LDA (VWN) gives Bi1 Lu1 Zr1 (No. 129) a density of states N(E) averaged over approximately E_F ± 0.2 eV of 0.841 states/eV per atom.
vdW-DF-cx predicts that Mn4Fe2InGa (Pmmm) has a net magnetization of 1.54 Bohr magnetons per atom.
WC predicts that Bi1 S3 Sc1 (No. 2) (P-1 configuration, 75% heteroatomic pairs) (remark: doubtful: it includes the strain energy of another functional's geometry) has a heat of formation of -1.18 eV/atom.
HSE gives Mg6Te5Se (C2/m) a heat of formation of -1.02 eV/atom.
GGA-PBEsol gives Al1 Co1 Cu1 (No. 107) a heat of formation of -0.21 eV/atom.
vdW-DF-cx gives C5 W3 Zr3 (No. 8) ((001) biaxial strain, ε_∥ = +2%, ε_⊥ = 0) a density of states N(E) averaged over approximately E_F ± 0.4 eV of 0.397 states/eV per atom.
r2SCAN+D3(BJ) gives C14H12O8S4 (No. 2) (-0.5% [001] uniaxial strain) a directional harmonic mean hole mass ⟨1/m_h*⟩⁻¹ of 2.192 m₀.
OFR2 gives Y6CoBiSb (P-6) (+3% biaxial strain in the (10-10) plane, other dimensions held) (remark: doubtful: the average over energy may be far from the value at the Fermi level itself, and can even change the other way) a density of states N(E) averaged over approximately E_F ± 0.2 eV of 1.306 states/eV per atom.
HSE gives Al1 Ni1 Ti6 (No. 200) (biaxially strained by +0.5% in the (001) plane) a calculated bandgap energy of 0.00 eV.
r2SCAN+SOC gives C10H4Sb2S2 (P21/c) a density of states N(E) averaged over approximately E_F ± 0.4 eV of 0.083 states/eV per atom.
Experiment gives unstrained K2Ti4O9 (C2/m) a band gap of 3.54 eV (optical absorption edge). DD-RSH-CAM predicts that K2Ti4O9 (potassium tetratitanate) (No. 12) ([010] axis strained by +2.4%, remaining dimensions unchanged) has a calculated bandgap energy of 6.55 eV.
Experiment gives NO2 (Im-3) a volume of 12.94 Å³/atom (100 K, diffraction). r2SCAN+D3(BJ) predicts that cubic NO2 (Im-3) has a V/N of 12.2 Å³ per atom.